At the revPBE level, a 2D sheet of MoSeTe (uniaxial strain of +1.5% in the sheet plane, transverse to the shortest primitive vector, no Poisson relaxation) (remark: doubtful) shows an ionization potential of 5.44 eV.

According to revPBE, YSc2GaN4 (I4/mmm) has a hole mass (harmonic mean over directions) of 0.399 m_e.

At the PET-OMat-S (machine-learned potential) level, TaNb3N4 (R-3m) (at a pressure of 1.5 GPa) shows a volume of 11.0 Å³ per atom.

At the LDA level, K5NBr2 (P4/mmm) (at a pressure of 2 GPa) (remark: doubtful) shows a density of states within about 0.2 eV of the Fermi level of 0.152 states/eV per atom.

According to EAM (force field), Fe2Pt3 (R-3m) (-1% biaxial strain in the (0001) plane) has a volume of 13.4 Å³ per atom.

At the PBEsol level, SrAl2HfO6 (P4/mmm) shows a formation energy of -2.98 eV per atom.

According to LDA, Ni3Cu3Sn2 (Pm) (-1% axial strain in the [100] direction) has a density of states within about 0.2 eV of the Fermi level of 0.451 states/eV per atom, an energy relative to the unstrained cell of 0.380 meV/atom and a uniaxial stress, positive in tension of -0.793 GPa.

At the r2SCANh level, SrSnCrNbO6 (F-43m) (remark: not the ground state) shows a largest spin moment on one atom of 2.802 μB.

According to PBE+D3(BJ), 2H-WSe2 (at a pressure of 3 GPa) has a change in volume of -4.660 %.

According to GFN1-xTB (tight binding), SnSi5C6 (P3m1) has a volume of 11.6 Å³ per atom.

According to PBE, Ti2IrNiSi4 (Pm) (remark: doubtful: it includes the strain energy of another functional's geometry) has a formation energy of -0.47 eV per atom.

At the HSE06@PBE level, In6Ga2Se5S3 (Pm) shows a theoretical smallest direct gap of 1.240 eV.

According to PBE, MgHfO3 (R3c) has a volume of 11.6 Å³ per atom.

According to r²SCAN, WTaS2Se2 (P-6m2) (remark: doubtful: it includes the strain energy of another functional's geometry) has a formation energy of -0.84 eV per atom.

According to PBE, ilmenite-type MnNiO3 (+1.5% axial strain in the [1-100] direction) (remark: not the ground state; doubtful: the gap is so narrow that the bands may be inverted) has a hole mass (harmonic mean over directions) of 1.650 m_e.

Experiment gives unstrained SiC (R3m) a volume of 10.35 Å³/atom (diffraction). According to GFN1-xTB (tight binding), 4H-SiC (P63mc) (-1.5% biaxial strain in the (0001) plane) has a volume of 11.0 Å³ per atom.

At the optB88-vdW level, MgCd2ZnS4 (Cm) (in the MgCd2ZnSe4 lattice) shows a theoretical band gap of 1.19 eV.

According to PET-MAD-S 1.6+D3(BJ) (machine-learned potential), HfZrS2Se2 (P3m1) (biaxially strained by -1.2% in the (0001) plane) has an energy relative to the unstrained cell of 3.211 meV/atom and a mean in-plane stress, positive in tension of -1.821 GPa.

According to PBEsol, Hf3Ni2Si3 (Cmcm) (+2.4% biaxial strain in the (100) plane) has a longest distance from Hf to its first shell of neighbours of 3.459 Å and a strain normal to the (100) plane of -2.022 %.

According to SevenNet-l3i5 (machine-learned potential), Fe3PbSn (R-3m) ([0001], [1-100] shear strain component = +5.4%) has an energy relative to the unstrained cell of 3.636 meV/atom and a shear stress of 1.266 GPa.

According to PET-OMat-S (machine-learned potential), D1a MoNi4 (+1.5% biaxial strain parallel to (001), zero out-of-plane strain) has an energy relative to the unstrained cell of 7.142 meV/atom and a mean in-plane stress, positive in tension of 6.329 GPa.

According to PBEsol, Co2Ni5 (Immm) (-1% axial strain in the [100] direction) has a longest distance from Ni to its first shell of neighbours of 2.458 Å and a mean transverse strain of 0.287 %.

At the PET-OMat-S+D3(BJ) (machine-learned potential) level, InGaAlAs3 (Cm) shows a volume of 24.6 Å³ per atom.

At the MACE-MPA-0 (machine-learned potential) level, CeLi2P2 (P4/nmm) shows a shear modulus (Hill average) of 29.35 GPa, a Young's modulus (Hill average) of 73.90 GPa, an elastic constant C11 of 105.5 GPa, an elastic constant C12 of 11.42 GPa, an elastic constant C13 of 33.65 GPa and an elastic constant C33 of 91.91 GPa.